Q: What does DFT-PBE give for MnHgPI [No. 156] (remark: doubtful)?
A: The electronic density of states near the Fermi level (within about 0.2 eV) is 0.259 states/eV per atom and the degree of spin polarisation around EF is 57.04 %.

Task: estimate the DFT-r2SCAN result for YInN2 [No. 129] (+1.5% biaxial strain in the (001) plane).
Answer: lowest zone-center optical phonon frequency (negative if imaginary) 66.17 1/cm

Q: What does DFT-PBE give for ordered Ga0.75Al0.25N [No. 8] (-1% biaxial strain in the (010) plane)?
A: The lattice parameter a is 11.65 angstrom, the b-axis length is 3.216 angstrom, the unit-cell edge length c is 5.477 angstrom, the theoretical density is 5.358 g/cm³, the average distance from each atom to its closest neighbor is 1.926 angstrom and the shortest Al–neighbor distance in the first coordination shell is 1.899 angstrom.

Task: estimate the DFT-PBEsol result for YScInN3 [No. 44].
Answer: lattice parameter a 3.305 angstrom, b-axis length 4.685 angstrom, unit-cell edge length c 9.806 angstrom, theoretical density 6.358 g/cm³, average distance from each atom to its closest neighbor 2.282 angstrom and shortest Y–neighbor distance in the first coordination shell 2.344 angstrom

Task: estimate the MACE-MPA-0+D3(BJ) (machine-learned potential) result for CdS [No. 194] (-1% uniaxial strain along [11-20]).
Answer: V/N 20 Å³/atom
Experiment gives unstrained CdS (F-43m) a volume of 24.81 Å³/atom (diffraction).

Task: estimate the PET-MAD-S 1.6+D3(BJ) (machine-learned potential) result for Ga3SeS2 [No. 12].
Answer: V/N 22 Å³/atom

Q: What does DFT-PBE give for hcp Ag (+0.75% biaxial strain in the (0001) plane)?
A: The V/N is 18 Å³/atom.
When unstrained Ag (P63/mmc) is measured, the volume is 17.81 Å³/atom (diffraction).

Q: What does optB86b-vdW give for cristobalite-type BAsO4 (+3% biaxial strain in the (001) plane)?
A: The energy relative to the unstrained structure is 3.348 meV per atom and the ⟨σ∥⟩ (tension positive) is 1.857 GPa.